First-principles data

GaAlB<sub>4</sub>N<sub>6</sub> (No. 6), superlattice, 1/1 stacking by HSE06@PBE → theoretical bandgap 4.21 eV
NbTaC<sub>2</sub> (No. 150) by GGA-PBE → DOS within ~0.4 eV of E<sub>F</sub> 0.562 states/eV per atom
CdF2, sheet, two layers, parallel, F over Cd by HSEsol → theoretical bandgap 5.40 eV
TaS<sub>2</sub>, two-dimensional structure, bilayer, one layer rotated by 180°, S directly above Ta by PBE+rVV10L → work function φ 5.96 eV
MoSe<sub>2</sub>, two-dimensional structure, bilayer, 180° twist, Se above a hollow site by PBE+D2 → CBM depth below vacuum 3.91 eV
In<sub>2</sub>Te<sub>3</sub>, two-dimensional structure, two monolayers stacked with a 180° twist, tellurium above tellurium by PBE+D3(BJ) → unit-cell edge length a 4.207 Å, average nearest-neighbor distance 2.931 Å, thickness d from the bottommost to the topmost atom 17.96 Å, center-to-center interlayer distance 10.90 Å
Ge<sub>2</sub>N<sub>2</sub>O (No. 36) by PET-MAD-S 1.6 (machine-learned potential) → average volume per atom 13.8 Å3/atom; vs observed: volume 13.68 Å³/atom (diffraction)
NiTc (No. 123), superlattice, 3/3 stacking by GGA-PBE → average volume per atom 12.7 Å3/atom
Bi2Te2S, sheet by PET-MAD-S 1.6+D3(BJ) (machine-learned potential) → ΔH<sub>f</sub> -0.32 eV per atom
CaBrCl (P2/m), 1 + 1 superlattice by r²SCAN → density 2.778 g/cm3, average nearest-neighbor distance 2.794 Å, unit-cell edge length a 6.578 Å, cell parameter along the b axis 4.257 Å, cell length c 6.654 Å, lattice angle β of the conventional cell 94.36 deg
CoPd<sub>3</sub>Se<sub>2</sub>Te<sub>2</sub> (No. 156) by PET-OMat-S (machine-learned potential) → average volume per atom 19.4 Å3/atom
MoNbAs<sub>2</sub> (No. 11) by PET-MAD-S 1.6 (machine-learned potential) → ΔH<sub>f</sub> -0.50 eV per atom
ZnCdS<sub>2</sub> (No. 156) by LDA → electron effective mass 0.13 m_0
fcc Ni by RPBE → DOS within ~0.4 eV of E<sub>F</sub> 1.499 states/eV per atom, spin polarization around the Fermi energy -71.22 %, largest atomic spin magnetic moment 0.639 μB; vs observed: ordered moment 0.6 μB (for Ni, reduced to saturation at 0 K)
TiSe<sub>2</sub>, two-dimensional structure by PBE+D3(BJ) → DOS within ~0.2 eV of E<sub>F</sub> 0.304 states/eV per atom
ordered InAl$_{0.5}$Ga$_{0.5}$NAs (Pmm2), 1 + 1 superlattice by PET-OMat-S (machine-learned potential) → average volume per atom 19.1 Å3/atom
Al<sub>2</sub>Cr<sub>2</sub>MoNbC<sub>2</sub> (No. 156), superlattice, 1/1 stacking by GGA-PBE → DOS within ~0.4 eV of E<sub>F</sub> 0.664 states/eV per atom
AgAuCuIn (Pmm2), 1 + 1 superlattice by MACE-MPA-0 (machine-learned potential) → B<sub>0</sub> 83 GPa
Nb<sub>2</sub>KRbO<sub>6</sub> (No. 28), superlattice, 2/2 stacking by GGA-PBE (remark: doubtful) → electron effective mass 0.50 m_0
Bi2SeTe2, sheet, two layers, parallel, Te over Se by PBE+D3(BJ) → theoretical bandgap 0.51 eV
Co<sub>6</sub>FeMn (No. 25), superlattice, 1/1 stacking by GGA-PBE (remark: doubtful) → density 8.859 g/cm3, average nearest-neighbor distance 2.465 Å, unit-cell edge length a 2.490 Å, cell parameter along the b axis 4.024 Å, cell length c 8.689 Å, mean nearest-neighbour (NN) distance of iron for a coordination number of 12 2.495 Å
HfZrSn2S4Se4 (P3m1), 1 + 1 superlattice by rev-vdW-DF2 → ΔH<sub>f</sub> -1.01 eV per atom
Sn<sub>2</sub>Fe<sub>3</sub>Mn<sub>3</sub> (No. 187) by MACE-MPA-0 (machine-learned potential) → elastic tensor component C<sub>44</sub> 38.77 GPa, highest zone-center phonon frequency of the computed cell 209.2 cm⁻¹, ν<sub>VRH</sub> 0.250, longitudinal sound velocity v<sub>l</sub> (polycrystalline) 3.997 km/s, transverse sound velocity v<sub>t</sub> of the polycrystalline aggregate 2.306 km/s, θ<sub>D</sub> from elastic constants 313.5 K
delafossite AgScO<sub>2</sub> by r²SCAN → electron effective mass 0.59 m_0
WNbGe<sub>2</sub>Si<sub>2</sub> (No. 65) by GGA-PBEsol → DOS within ~0.4 eV of E<sub>F</sub> 0.288 states/eV per atom
WGeSi (Cmcm) by GGA-PBE (remark: doubtful: it includes the strain energy of another functional's geometry) → ΔH<sub>f</sub> -0.08 eV per atom
WSeTe, sheet, two layers, turned 180°, Te over Se by vdW-DF-C09 (remark: doubtful) → CBM depth below vacuum 4.75 eV
ZrHfO4 (Cmmm) by HSE06@PBE → theoretical bandgap 5.54 eV
Bi<sub>2</sub>Se<sub>2</sub>Te, two-dimensional structure by SevenNet-l3i5 (machine-learned potential) (remark: doubtful: it includes the strain energy of another functional's geometry) → ΔH<sub>f</sub> -0.30 eV per atom
Co<sub>2</sub>Ru<sub>4</sub>WMo (No. 187), superlattice, 1/1 stacking by MACE-MPA-0 (machine-learned potential) → average volume per atom 13.7 Å3/atom
GeC, sheet by HSE → IP 5.26 eV
Mg2CdZnSe4 (C2/m) by HSE → theoretical bandgap 1.34 eV